{"formula": "VB", "case": "(001) film, about 9 Å thick, with Ta for the outermost V", "xc": "r2SCAN", "work function [eV]": 3.75}
{"formula": "Mo3WSSe7", "sg": "P3m1", "xc": "PBEsol", "calculated widest gap near the Fermi level [eV]": 0.682, "calculated gap between filled and empty levels [eV]": 0.682}
{"formula": "Al3Ga2P4As", "sg": "Cm", "case": "Pb_Al (site 2 of 3), site fraction 1/9", "xc": "SevenNet-0 (machine-learned potential)", "substitution energy [eV]": 2.22}
{"formula": "tantalum(V) oxide (Ta2O5)", "sg": "Cmmm", "case": "P_O (site 1 of 3), x_P = 10%", "xc": "r2SCAN", "calculated widest gap near the Fermi level [eV]": 0.412, "calculated gap between filled and empty levels [eV]": 0.000, "lab value": "undoped Ta2O5 (Amm2): band gap = 4.0 eV (powder, diffuse reflectance)"}
{"formula": "D022 niobium trialuminide", "sg": "I4/mmm", "xc": "rev-vdW-DF2", "density of states within about 0.4 eV of the Fermi level [states/eV per atom]": 0.152}
{"formula": "Mn3Nb3Li4Te2O16", "sg": "Cm", "case": "neutral V_O (site 2 of 12), 28-site supercell, all Δμ = 0 relative to the elemental phases", "xc": "PBEsol", "remark": "not the ground state; doubtful: it includes the strain energy of another functional's geometry", "formation energy [eV]": 3.58}
{"formula": "TaBaO3", "sg": "Pm-3m", "case": "Nb_Ta, x_Nb = 12.5%", "xc": "r2SCAN", "remark": "doubtful", "density of states within about 0.4 eV of the Fermi level [states/eV per atom]": 0.256}
{"formula": "RbLaS2", "sg": "R-3m", "case": "(11-20) surface, 8.5 Å film", "xc": "HSE06", "electron affinity [eV]": 1.44}
{"formula": "3C-carborundum(110) slab", "sg": "F-43m", "case": "9.2-Å-thick slab passivated with hydrogen", "xc": "r2SCAN", "ionization potential [eV]": 5.27}
{"formula": "zinc telluride (ZnTe)", "sg": "F-43m", "xc": "HSE06@PBE", "calculated widest gap near the Fermi level [eV]": 2.164, "calculated gap between filled and empty levels [eV]": 2.164, "lab value": "band gap = 2.26 eV (298 K)"}
{"formula": "Bi2AuAgBa2", "sg": "P-6m2", "xc": "PBE", "lattice constant a [Å]": 4.992, "lattice constant c [Å]": 9.474, "density [g/cm³]": 8.100, "mean distance to the nearest neighbour [Å]": 3.163, "shortest distance between two atoms [Å]": 2.882}
{"formula": "Se2SiO6(010) slab", "sg": "P2_1/c", "case": "6.5 Å thick layer", "xc": "PBEsol", "ionization potential [eV]": 7.01}
{"formula": "antimony sulfide bromide (SbSBr)", "sg": "Pnma", "case": "P_S, site fraction 1/8", "xc": "PBE+D3(BJ)", "remark": "doubtful: the moment doesn't fit the electron count, so bands are partly filled on this k-mesh", "net spin moment of the cell [μB]": 0.860, "largest spin moment on one atom [μB]": 0.128}
{"formula": "molybdenum mononitride (MoN)", "sg": "P6_3/mmc", "xc": "PBEsol", "density of states within about 0.4 eV of the Fermi level [states/eV per atom]": 0.419}
{"formula": "MoWTe4", "sg": "Pmma", "xc": "HSE06", "calculated band gap [eV]": 1.18}
{"formula": "AlGaNP", "sg": "P3m1", "xc": "PBEsol", "remark": "doubtful", "shear modulus (Hill average) [GPa]": 54.53, "Young's modulus (Hill average) [GPa]": 140.4, "elastic constant C11 [GPa]": 170.6, "elastic constant C12 [GPa]": 76.03, "elastic constant C13 [GPa]": 61.10, "elastic constant C33 [GPa]": 267.9}
{"formula": "Bi2Sb2As3Br3", "sg": "Cm", "case": "sheet, 1 layer", "xc": "LDA", "remark": "doubtful", "electron affinity [eV]": 5.43}
{"formula": "B1 lanthanum monoselenide", "case": "neutral V_La, lanthanum-rich, 32 atoms/cell", "xc": "SevenNet-l3i5 (machine-learned potential)", "formation energy [eV]": 1.96}
{"formula": "MoCr2Si6", "sg": "C222", "case": "Ta substituting for Mo, 1 in 4", "xc": "vdW-DF-cx", "remark": "doubtful: it includes the strain energy of another functional's geometry", "substitution energy [eV]": 0.34}
{"formula": "ZnCd4S3Se2", "sg": "Cm", "case": "As_S (site 1 of 3), site fraction 1/9", "xc": "r2SCAN", "lattice constant a [Å]": 7.183, "lattice constant b [Å]": 4.150, "lattice constant c [Å]": 17.44, "mean distance from the doped site to its 4 nearest neighbours [Å]": 2.586, "change in volume per atom [%]": 0.681}
{"formula": "indium metal (In)", "case": "(001)-oriented slab, ~7 Å thick, outermost In replaced by Sn", "xc": "PBE", "remark": "doubtful", "work function [eV]": 3.81}
{"formula": "NbWMo", "sg": "Fmm2", "case": "(010) surface, 11.3 Å film", "xc": "PBEsol", "surface energy [J/m2]": 3.04}
{"formula": "GeCSi10", "sg": "Cm", "xc": "PET-OMat-S (machine-learned potential)", "shear modulus (Hill average) [GPa]": 59.56, "Young's modulus (Hill average) [GPa]": 146.5, "highest zone-centre vibration of the computed cell [cm⁻¹]": 618.8, "energy of mixing from GeSi5 and CSi5 in the P-1 structure [meV/atom]": 12.67}
{"formula": "Al2In2AsSb3", "sg": "Pmm2", "case": "Ti_In (next to 4 Sb), x_Ti = 12.5%", "xc": "r2SCAN", "net spin moment of the cell [μB]": 0.998, "largest spin moment on one atom [μB]": 0.939}
{"formula": "ThMn2Ge2", "sg": "I4/mmm", "xc": "r2SCAN", "remark": "doubtful: the result may owe much to the strain of another method's geometry", "magnetic moment [μB/atom]": 1.26}
{"formula": "alpha-stannous oxide", "sg": "P4/nmm", "case": "nanosheet, 3L", "xc": "PBE+D3(BJ)", "ionization potential [eV]": 4.27, "lab value": "SnO (P4/nmm): ionisation energy = 4.65 eV (film, p-type, measured in air, photoelectron spectroscopy in air)"}
{"formula": "NiLaBN", "sg": "P4/nmm", "xc": "LDA", "density of states within about 0.2 eV of the Fermi level [states/eV per atom]": 0.390}
{"formula": "PdNi4", "sg": "R-3m", "xc": "MACE-MPA-0 (machine-learned potential)", "bulk modulus [GPa]": 203}
{"formula": "rhombohedral Bi2Se3", "sg": "R-3m", "case": "sheet, 2 layers", "xc": "r²SCAN+D3(BJ)", "ionization potential [eV]": 5.76}
{"formula": "Y2Sc4AlGaN8", "sg": "P1", "xc": "PET-MAD-S 1.6 (machine-learned potential)", "volume [Å³/atom]": 11.7}
{"formula": "ZnLiPTe3Se", "sg": "P1", "xc": "PBEsol", "formation energy [eV/atom]": -0.26}
{"formula": "MnP", "sg": "Pnma", "case": "(100) surface, 10.4 Å film", "xc": "r2SCAN", "remark": "doubtful", "density of states within about 0.2 eV of the Fermi level [states/eV per atom]": 0.875}